DFT-HSE06 gives the Ge₂Pd₃SiTi₃ (101̄0) surface (P6̄2m) (5.7 Å thick film) a computed energy band gap of 0.0 eV.

SOGGA predicts that Au₃InSc₄ (R3̄m) has a computed energy band gap of 0.0 eV.

TASK predicts that MnFeAl2 (I-4m2) has a computed energy band gap of 0.0 eV.

optB88-vdW predicts that the Cd₂HgTe₃ (1 0 0) surface (Pmn2₁) (6.9 Å thick film) has a computed energy band gap of 1.3 eV.

DD-r2SCANH predicts that Ag₂MnS₄Si (I4̄2m) has a computed energy band gap of 2.6 eV.

DFT-r2SCAN gives a film with its surfaces parallel to the (101̄1) planes of AgCu₂Sn₄ (thickness ≈ 7 Å, indices referred to the ordered cell, In substituted for the outermost Sn) a computed energy band gap of 0.0 eV.

DFT-HSE06 predicts that the GaInZn (0 0 1) surface (C2/m) (6.0 Å thick film) has a computed energy band gap of 0.0 eV.

HISS gives O₂Ti-II a computed energy band gap of 5.0 eV. In experiments on O2Ti (Pbcn), the optical gap is 3.18 eV (nanostructure, roughly, taken as an indirect gap, at an unstated temperature, by EELS and diffuse reflectance, on a nanocrystalline powder).

SOGGA predicts that the CoMnZn₂ (1 0 0) surface (I4/mmm) (5.5 Å thick film) has a computed energy band gap of 0.0 eV.

DFT-HSE06 predicts that a film with its surfaces parallel to the (101̄1) planes of B₂Zr (thickness t ≈ 13 Å) has a computed energy band gap of 0.0 eV.

DFT-HSE06 gives an atomically thin sheet of Cl₂O₂W (Cc) (2 layers thick) a computed energy band gap of 3.3 eV. Experiment gives bulk Cl2O2W (Cc) a band gap of 2.8 eV (UV-vis diffuse reflectance).

PBE0@PBE gives an atomically thin sheet of ordered Hf₀.₈Zr₀.₂Se₂ (C2/m) (1L nanosheet) a computed energy band gap of 2.1 eV.

HISS predicts that the (100) surface of Au3Ag2In (Pmmn) (7.2 Å film) has a computed energy band gap of 0.0 eV.

DFT-HSE06 predicts that the AgBiNi₃Sn₂ (0 1 0) surface (Cm) (8.3 Å thick film) has a computed energy band gap of 0.0 eV.

evGW0@r2SCAN gives Mg2CdZnTe4 (Cm) a computed energy band gap of 2.9 eV.

HSE06+D3(BJ) gives an atomically thin sheet of BiCuZn (Cmcm) (2 layers thick) a computed energy band gap of 0.0 eV.

DFT-HSE06 gives the (100) surface of Ga2I3 (P21/c) (12.8 Å film) a computed energy band gap of 2.9 eV.

DFT-HSE06 gives the HfSr₂Te₄ (0 1 0) surface (Pbam) (13.1 Å thick film) a computed energy band gap of 1.4 eV.

SOGGA gives the (10-10) surface of Mg3RhCu2In3 (P-62m) (19.7 Å film) a computed energy band gap of 0.0 eV.

DFT-HSE06 gives the In₈Se (1 0 0) surface (I4/mmm) (11.3 Å thick film) a computed energy band gap of 0.0 eV.

DFT-PBEsol predicts that the (10-10) surface of Fe2Co3Ga (P-3m1) (6.9 Å film) has a computed energy band gap of 0.0 eV.

DFT-HSE06 predicts that C₄HfNbTi₂ (Cm) has a computed energy band gap of 0.0 eV.

DFT-HSE06 gives Ni₅Si (Cmmm) a computed energy band gap of 0.0 eV.

HSEsol predicts that an atomically thin sheet of Ge₂S₃Se₅Sn₂ (Pm) (2 layers thick) has a computed energy band gap of 1.0 eV.

r2SCAN+SOC predicts that the (001) surface of MgZrSb (I4/mmm) (22.1 Å film) has a computed energy band gap of 0.0 eV.

MS-B86bl gives CRu₆Ti₂ (Fm3̄m) a computed energy band gap of 0.0 eV.

HISS gives the (100) surface of ZnTa2O6 (Imm2) (8.4 Å film) a computed energy band gap of 5.6 eV. Experiment gives bulk ZnTa2O6 (Pbcn) a band gap of 4.36 eV.

r2SCAN+SOC predicts that InIr₄Y₅ (P4/mmm) has a computed energy band gap of 0.0 eV.

HSE12 gives the (100) surface of TaPt5 (Cmmm) (9.8 Å film) a computed energy band gap of 0.0 eV.

DFT (LDA) predicts that HfN₆W₃Zr₂ (P3) has a computed energy band gap of 0.0 eV.

HISS+SOC gives the AuPSr (1 0 0) surface (I4₁md) (4.3 Å thick film) a computed energy band gap of 0.7 eV.

DFT-HSE06 gives Cu4Sn3SiP8 (C2) a computed energy band gap of 0.0 eV.